Simulation summary

| compound | symmetry | case | method | result | measured |
|---|---|---|---|---|---|
| trigonal Nb₄MoSi₃C₈ | P3m1, No. 156 | - | r2SCAN | lattice constant a 3.222 Å; lattice constant c 22.41 Å; density 5.340 g/cm³; mean distance to the nearest neighbour 1.981 Å; shortest distance from Si to its first shell of neighbours 1.913 Å; longest distance from Si to its first shell of neighbours 1.946 Å | - |
| trigonal Zr₅SSe₉ | P3m1, No. 156 | 1.5 GPa | HSE06+D3 | lattice constant a 3.732 Å; lattice constant c 30.18 Å; density 5.468 g/cm³; mean distance to the nearest neighbour 2.655 Å; shortest distance from Se to its first shell of neighbours 2.669 Å; longest distance from Se to its first shell of neighbours 2.683 Å | - |
| rhombohedral Ga₂Al₂BAs₅ | R3m, No. 160 | uniaxial strain ε = -2.4% along [0001] | HSE06 | lattice constant a 3.914 Å; lattice constant c 46.84 Å; density 4.639 g/cm³; mean distance to the nearest neighbour 2.326 Å; shortest distance from As to its first shell of neighbours 2.043 Å; longest distance from As to its first shell of neighbours 2.427 Å | - |
| Y3TaO7 | Cmcm | - | r2SCAN | lattice constant a 7.410 Å; lattice constant b 10.49 Å; lattice constant c 7.471 Å; density 6.399 g/cm³; mean distance to the nearest neighbour 2.092 Å; shortest distance from Ta to its first shell of neighbours 1.975 Å | - |
| rhombohedral Mg₂LaTaO₆ | R-3, No. 148 | uniaxial strain ε = +1% along [11-20] | HSE06 | lattice constant a 5.566 Å; lattice constant c 14.28 Å; density 6.000 g/cm³; mean distance to the nearest neighbour 2.041 Å; shortest distance from Ta to its first shell of neighbours 1.995 Å; longest distance from Ta to its first shell of neighbours 1.999 Å | - |
| tetragonal Cs₂TaOBr₅ | I4mm, No. 107 | 3 GPa | HSE06 | lattice constant a 7.146 Å; lattice constant c 10.58 Å; density 5.298 g/cm³; mean distance to the nearest neighbour 2.619 Å; shortest distance from Ta to its first shell of neighbours 1.735 Å; longest distance from Ta to its first shell of neighbours 1.735 Å | - |
| tetragonal Y₅NiSe₄ | I4/m, No. 87 | - | r2SCAN | lattice constant a 9.075 Å; lattice constant c 5.793 Å; density 5.702 g/cm³; mean distance to the nearest neighbour 2.766 Å; shortest distance from Y to its first shell of neighbours 2.658 Å; longest distance from Y to its first shell of neighbours 2.998 Å | - |
| triclinic SnAu₂F₈ | P-1, No. 2 | - | r²SCAN+D3(BJ) | lattice constant a 5.061 Å; lattice constant b 5.688 Å; lattice constant c 6.017 Å; density 6.972 g/cm³; mean distance to the nearest neighbour 1.950 Å | - |
| TiSe2 | R-3m | - | r²SCAN+D3(BJ) | lattice constant a 3.535 Å; lattice constant c 19.88 Å; density 4.767 g/cm³; mean distance to the nearest neighbour 2.546 Å; shortest distance from Se to its first shell of neighbours 2.546 Å; longest distance from Se to its first shell of neighbours 2.546 Å | TiSe2 (hexagonal, P-3m1): density 5.26 g/cm³ |
| Al2B3N3P2 | R3m | - | r²SCAN+rVV10 | lattice constant a 2.826 Å; lattice constant c 44.21 Å; density 3.102 g/cm³; mean distance to the nearest neighbour 1.751 Å | - |
| wurtz-stannite CZGeSe | - | -1.6% (100) biaxial strain | r2SCAN | lattice constant a 7.957 Å; lattice constant b 6.725 Å; lattice constant c 6.399 Å; density 5.636 g/cm³; mean distance to the nearest neighbour 2.382 Å; shortest distance from Cu to its first shell of neighbours 2.374 Å | unstrained Cu2ZnGeSe4 (tetragonal): density 5.52 g/cm³ (calculated from X-ray cell) |
| trigonal Ta₂HfS₂Se₄ | P3m1, No. 156 | 3 GPa | r²SCAN+D3(BJ) | lattice constant a 3.432 Å; lattice constant c 18.82 Å; density 7.964 g/cm³; mean distance to the nearest neighbour 2.563 Å; shortest distance from Hf to its first shell of neighbours 2.521 Å; longest distance from Hf to its first shell of neighbours 2.525 Å | - |
| tetragonal YFe₂GeP | I4mm, No. 107 | uniaxial strain ε = +2.4% along [110] | r2SCAN | lattice constant a 3.941 Å; lattice constant c 9.573 Å; density 6.798 g/cm³; mean distance to the nearest neighbour 2.385 Å; shortest distance from Y to its first shell of neighbours 3.022 Å; longest distance from Y to its first shell of neighbours 3.941 Å | - |
| monoclinic Ni₃AgSn₂Sb | Cm, No. 8 | 8 GPa | r2SCAN | lattice constant a 11.80 Å; lattice constant b 4.055 Å; lattice constant c 4.964 Å; density 9.411 g/cm³; mean distance to the nearest neighbour 2.494 Å; shortest distance from Ni to its first shell of neighbours 2.449 Å | - |
| NbAs2 | C2/m | -2% biaxial strain in the (100) plane | r2SCAN | lattice constant a 9.388 Å; lattice constant b 3.346 Å; lattice constant c 7.679 Å; density 7.609 g/cm³; mean distance to the nearest neighbour 2.596 Å; shortest distance from As to its first shell of neighbours 2.442 Å | NbAs2 (C2/m): a = 9.354, b = 3.381, c = 7.799 Å (on the paper's own axes); unstrained NbAs2 (monoclinic, C2/m): density 7.41 g/cm³ |
| tetragonal LaNbVSi₂C | P4/mmm, No. 123 | 5 GPa | PBEsol | lattice constant a 4.132 Å; lattice constant c 22.15 Å; density 6.164 g/cm³; mean distance to the nearest neighbour 2.282 Å; shortest distance from C to its first shell of neighbours 2.066 Å; longest distance from C to its first shell of neighbours 2.075 Å | - |
| monoclinic Mo₃VSe₄Te₄ | Pm, No. 6 | uniaxial strain ε = -3% along [010] | r²SCAN+rVV10 | lattice constant a 5.983 Å; lattice constant b 3.329 Å; lattice constant c 13.83 Å; density 7.026 g/cm³; mean distance to the nearest neighbour 2.569 Å; shortest distance from Te to its first shell of neighbours 2.690 Å | - |
| trigonal Zr₂PtS₆ | P-31m, No. 162 | - | HSE06+D3 | lattice constant a 6.156 Å; lattice constant c 6.092 Å; density 4.733 g/cm³; mean distance to the nearest neighbour 2.444 Å; shortest distance from Pt to its first shell of neighbours 2.413 Å; longest distance from Pt to its first shell of neighbours 2.413 Å | - |
| 4Hc-tantalum(IV) selenide | P6₃mc, No. 186 | -0.5% (0001) biaxial strain | r²SCAN+D3(BJ) | lattice constant a 3.433 Å; lattice constant c 25.71 Å; density 8.578 g/cm³; mean distance to the nearest neighbour 2.589 Å; shortest distance from Ta to its first shell of neighbours 2.587 Å; longest distance from Ta to its first shell of neighbours 2.592 Å | unstrained TaSe2 (4Hc, P63mc): a = 3.436, c = 25.532 Å; unstrained TaSe2 (α): density 8.6 g/cm³ |
| monoclinic HfTi₃Se₈ | C2/m, No. 12 | +1.5% (001) biaxial strain | r2SCAN | lattice constant a 11.76 Å; lattice constant b 7.376 Å; lattice constant c 6.407 Å; density 5.699 g/cm³; mean distance to the nearest neighbour 2.532 Å; shortest distance from Se to its first shell of neighbours 2.521 Å | - |
| cubic K₂TaBr₆ | Fm-3m, No. 225 | - | r2SCAN | lattice constant a 10.47 Å; density 4.269 g/cm³; mean distance to the nearest neighbour 2.814 Å; shortest distance from Ta to its first shell of neighbours 2.560 Å; longest distance from Ta to its first shell of neighbours 2.560 Å | - |
| orthorhombic B₄BiAsSb₂ | Amm2, No. 38 | -0.8% (001) biaxial strain | HSE06 | lattice constant a 3.631 Å; lattice constant b 7.269 Å; lattice constant c 10.40 Å; density 6.907 g/cm³; mean distance to the nearest neighbour 2.168 Å; shortest distance from As to its first shell of neighbours 2.106 Å | - |
| orthorhombic Zr₃NbTi₂Ge₄ | Amm2, No. 38 | -0.8% (100) biaxial strain | r2SCAN | lattice constant a 3.756 Å; lattice constant b 9.753 Å; lattice constant c 9.686 Å; density 7.046 g/cm³; mean distance to the nearest neighbour 2.632 Å; shortest distance from Nb to its first shell of neighbours 2.648 Å | - |
| tetragonal Hf₂Sn | I4/mmm, No. 139 | - | r2SCAN | lattice constant a 3.663 Å; lattice constant c 9.688 Å; density 12.15 g/cm³; mean distance to the nearest neighbour 3.039 Å; shortest distance from Sn to its first shell of neighbours 3.039 Å; longest distance from Sn to its first shell of neighbours 3.663 Å | - |